DFT results

| Formula | Symmetry | Case | Method | Remark | Result | expt. |
|---|---|---|---|---|---|---|
| Sb$_{2}$Se$_{3}$ | Pnma | - | strained cells' stresses (r2SCAN+rVV10) | - | longitudinal modulus, as AMSET was given it 45 GPa | - |
| AgBi$_{3}$O$_{6}$ | P2/m | - | HSE06 | - | theoretical least direct gap 1.65 eV | - |
| SrMg2Ga2N4 | Cm | - | r2SCAN | - | density 4.77 g/cm³; energy above competing phases -28 meV/atom; cohesive energy 4.17 eV/atom | SrMg2Ga2N4 (tetragonal, I4/m): density 4.77 g/cm³ (173 K, calculated from X-ray cell) |
| LuO$_{9}$Ta$_{3}$ | P2$_{1}$/m | - | r2SCAN with the gap of HSE06, with independent particles | - | highest principal long-wave refractive index 2.17; energy of the single oscillator that stands for its dispersion 8.4 eV | - |
| Ca$_{2}$Ga$_{3}$Ge | Pmm2 | - | r2SCAN | - | ratio of the second-greatest to the greatest of the three principal plasma energies 0.90; share of sunlight that a flat surface absorbs 56 %; transmittance of daylight through a film 200 nm thick 0.00 %; plasmonic quality −ε1/ε2 at 555 nm 0.00; reflectance at 555 nm 49 %; contrast of the reflectance between polarisations at 555 nm 32 points | - |
| Mg2HgZnS4 | Pmn21 | - | r2SCAN with the gap of HSE06, with independent particles | - | film's extinction coefficient k at 365 nm 0.20; film's refractive index n at 365 nm 2.63 | - |
| FeVSbO6 | P42nm | - | r2SCAN+U+rVV10 | - | density 5.67 g/cm³; energy above competing phases -6 meV/atom | - |
| MnP-type NiSi | - | - | r2SCAN | - | net magnetic moment 0.00 μB per atom | - |
| Bi$_{4}$In$_{4}$Sn | I4/m | - | r2SCAN+rVV10, for the best-conducting or the mean polarisation | - | energy of the lowest plasmon for the best-conducting or the mean polarisation 12.73 eV | - |
| HoPt$_{7}$Si$_{2}$ | I4/mmm | - | r2SCAN with the coupling to phonons | - | Sommerfeld coefficient γ in r2SCAN 7.24 mJ/(mol K²) | - |
| Ag$_{3}$O$_{19}$Ta$_{7}$ | P6$_{3}$/m | - | r2SCAN+rVV10 | - | net magnetic moment 0.00 μB per atom | - |
| Hf2InN | P63/mmc | - | Boltzmann equation in the hybrid HSE06 | - | share of the lattice thermal conductivity that is tunnelling between modes at 300 K by the Boltzmann equation in HSE06 0.36 %; mean width of the phonons, as a share of their frequency, at 300 K by the Boltzmann equation in HSE06 0.57 % | - |
| HgO$_{6}$Rb$_{2}$Te$_{2}$ | R-3m | - | HSE06 | - | theoretical band gap 3.74 eV | - |
| As$_{2}$GaNi$_{7}$ | I4/mmm | (001) surface | PET-MAD, on structures that it relaxed and DFT didn't | on the Ni side of (001) | barrier to splitting gaseous H2 by a learned potential, which relaxed the structures 0.00 eV | - |
| Ba$_{2}$CaO$_{6}$W | I4/m | - | HSE06 | - | theoretical band gap 4.36 eV | band gap 3.6 eV (powder, diffuse reflectance) |
| O$_{8}$PbW$_{2}$ | P2/c | - | HSE06 | - | formation energy -1.68 eV per atom | - |
| Mg$_{5}$N$_{4}$Zn | Pmmn | - | Boltzmann equation in the hybrid HSE06 | - | share of the lattice thermal conductivity that is tunnelling between modes at 300 K by the Boltzmann equation in HSE06 9.26 %; ratio of the best direction's lattice thermal conductivity to the worst's at 300 K by the Boltzmann equation in HSE06 1.51; lattice thermal conductivity in its worst direction at 300 K by the Boltzmann equation in HSE06 5.28 W/(m K); mean width of the phonons, as a share of their frequency, at 300 K by the Boltzmann equation in HSE06 2.43 %; mean lattice thermal conductivity in HSE06 at 300 K 6.92 W/(m K) | - |
| O$_{12}$RaSr$_{3}$Ti$_{4}$ | P4/mmm | - | r2SCANh, of the electrons alone, at long wavelengths | - | birefringence 0.002; refractive index 2.313 | - |
| BeSe$_{4}$Zn$_{3}$ | I-42m | - | HSE06 | - | theoretical least direct gap 2.91 eV; theoretical band gap with spin-orbit coupling 2.77 eV; density 5.04 g/cm³; energy above competing phases 13 meV/atom | - |
| CuKSc$_{2}$Se$_{4}$ | Cmcm | - | HSE06 | - | volume 23.1 Å³ per atom | - |
| Bi$_{2}$K$_{4}$O$_{5}$ | P-1 | - | HSE06 | - | theoretical least direct gap 3.79 eV | - |
| Al$_{2}$CaO$_{4}$ | P2$_{1}$/m | - | B3LYP | - | volume 10.5 Å³ per atom | Al2CaO4 (P21/c): volume 12.73 Å³/atom (diffraction) |
| MgO$_{5}$Zn$_{4}$ | P3m1 | - | r2SCAN | - | volume 11.8 Å³ per atom | - |
| GaGeHf | Cmcm | (151) surface | r2SCAN | - | work function 3.97 eV | - |
| Mg$_{4}$N$_{4}$Ti | P-1 | - | r2SCAN | - | theoretical band gap 2.23 eV | - |
| Ba$_{3}$O$_{6}$Sc$_{2}$ | I4/mmm | - | strained cells' levels (r2SCAN, without spin-orbit coupling) | - | holes' deformation potential 2.7 eV | - |
| HgO$_{4}$Y$_{2}$ | C2/m | - | DD-RSH-CAM with spin-orbit coupling | - | theoretical excess of the least direct gap over the band gap by DD-RSH-CAM 0.14 eV | - |
| O$_{4}$PbZr | I4$_{1}$/a | - | DD-r2SCANH with spin-orbit coupling | - | excess of the least direct gap over the band gap by DD-r2SCANH 0.00 eV | - |
| dehydroxylated pyrophyllite (Al2Si4O11) | P-1 | - | DD-RSH-CAM | - | theoretical excess of the least direct gap over the band gap by DD-RSH-CAM 0.00 eV | - |
| Ba2CaCu2HgO6 | P4/mmm | - | r2SCAN | - | formation energy -1.90 eV per atom | - |
| B$_{6}$HfTa$_{4}$ | Cmmm | - | r2SCAN | - | formation energy -0.92 eV per atom | - |
| berthierite (FeS$_{4}$Sb$_{2}$) | Pnma | - | r2SCAN, with HSE06's ε∞ | - | static dielectric constant 29.9 | - |